First-principles data

Task: estimate the PET-OMat-S+D3(BJ) (machine-learned potential) result for ordered SnS1.5Se0.5 (space group #156) (+1% (0001) biaxial strain).
Answer: atomic volume 23.6 Å³/atom

Task: estimate the r²SCAN+D3(BJ) result for ZrPtS2Se2 (space group #156).
Answer: heat of formation -1.09 eV atom⁻¹

Task: estimate the GGA-PBEsol result for ordered MoS0.75Se0.5Te0.75 (space group #156) (remark: doubtful: it includes the strain energy of another functional's geometry).
Answer: heat of formation -0.55 eV atom⁻¹

Task: estimate the GGA-PBEsol result for ZnAl2CGe (space group #156).
Answer: mean density of states in a window of roughly ±0.2 eV centred on E_F 0.404 states/eV per atom

Q: What does GGA-PBE give for ordered Ca0.5Sr0.5HfO3 (space group #123)?
A: The computed VBM–CBM gap is 3.77 eV.

Q: What does PBE+D3(BJ) give for GaSbSTe2 (space group R3m)?
A: The heat of formation is -0.24 eV atom⁻¹.

Q: What does GFN1-xTB (tight binding) give for β-tin Si (space group I41/amd)?
A: The atomic volume is 16.8 Å³/atom.
When Si (Fd-3m) is measured, the volume is 20.02 Å³/atom (diffraction).

Q: What does HSE06 give for ordered Hg0.5Zn0.5Se0.5Te0.5 (space group #25)?
A: The computed smallest direct gap is 0.676 eV.

Q: What does GGA-PBEsol give for CaPbTi2O6 (space group #99)?
A: The directionally averaged hole effective mass (harmonic mean) is 0.794 m_e.

Q: What does PW91 give for MnFeNi6 (space group #123) (+2.4% (110) biaxial strain)?
A: The mean density of states in a window of roughly ±0.2 eV centred on E_F is 0.797 states/eV per atom, the spin polarisation in the vicinity of the Fermi level is -39.49 % and the largest local magnetic moment (spin contribution) is 3.360 Bohr magnetons.

Task: estimate the GGA-PBEsol result for wurtzite ZnTe (space group P63mc) (remark: without LO-TO splitting).
Answer: top zone-centre optical mode 184 1/cm
Experimentally, ZnTe (zinc blende, F-43m) has a highest zone-centre phonon of 177 cm⁻¹ (single crystal, 300 K, off-resonance Raman).

Q: What does GGA-PBEsol give for ZrNbTi2Si4 (space group #47) (at 2.5 gigapascals)?
A: The atomic volume is 15.1 Å³/atom.

Task: estimate the r²SCAN+rVV10 result for MnFe (space group #123) (remark: doubtful).
Answer: atomic volume 10.1 Å³/atom

Task: estimate the HSE06 result for CrTi3ZrN5 (space group #107) (-0.8% (001) biaxial strain).
Answer: largest local magnetic moment (spin contribution) 2.360 Bohr magnetons

Task: estimate the PET-OMAD-S (machine-learned potential) result for chalcopyrite copper indium diselenide (space group #122) (+0.5% (110) biaxial strain).
Answer: elastic strain energy 0.364 meV atom⁻¹ and half-trace of the in-plane stress tensor (compression negative) 0.481 GPa

Task: estimate the PET-OMat-S (machine-learned potential) result for ordered ZnSe0.875Te0.125 (space group #160) (under uniaxial strain of -0.75% in the [0001] direction).
Answer: elastic strain energy 0.368 meV atom⁻¹ and uniaxial stress (tension positive) -0.658 GPa

Q: What does PBE+U give for vanadium monoxide (VO) (space group #166)?
A: The largest local magnetic moment (spin contribution) is 2.501 Bohr magnetons.

Q: What does GGA-PBEsol give for a freestanding sheet of NbSnS4?
A: The mean density of states in a window of roughly ±0.2 eV centred on E_F is 0.452 states/eV per atom.

Q: What does GGA-PBE give for PbMgZnN2 (space group P2/c)?
A: The lowest zone-centre optic mode frequency (negative when imaginary) is -106.9 1/cm.

Task: estimate the GGA-PBEsol result for α-gallium nitride.
Answer: Voigt–Reuss–Hill shear modulus 108.2 GPa, VRH-averaged elastic modulus E 272.5 GPa, stiffness matrix element C11 345.9 GPa, stiffness matrix element C12 127.2 GPa and stiffness matrix element C13 91.64 GPa
Experiment gives GaN (P63mc) a shear modulus of 118 GPa, a Young's modulus of 294 GPa, a C11 of 374 GPa (wurtzite), a C12 of 145 GPa (298 K) and a C13 of 106 GPa (wurtzite).

Q: What does GFN1-xTB (tight binding) give for Si3C (space group #115) (+3.6% (001) biaxial strain)?
A: The mean density of states in a window of roughly ±0.2 eV centred on E_F is 0.088 states/eV per atom, the elastic strain energy is 24.46 meV atom⁻¹ and the half-trace of the in-plane stress tensor (compression negative) is 6.668 GPa.

Task: estimate the PET-OMat-S (machine-learned potential) result for NiCo2Si6 (space group #71).
Answer: atomic volume 12.9 Å³/atom

Task: estimate the PET-OMAD-S (machine-learned potential) result for ordered W0.5Mo0.5Al5 (space group #149).
Answer: atomic volume 15.1 Å³/atom

Q: What does GGA-PBEsol give for Cs2Pb2Br3Cl3 (space group R-3m) (+1% biaxial strain in the (0001) plane)?
A: The perpendicular strain ε_⊥ along the (0001) normal is -1.374 %.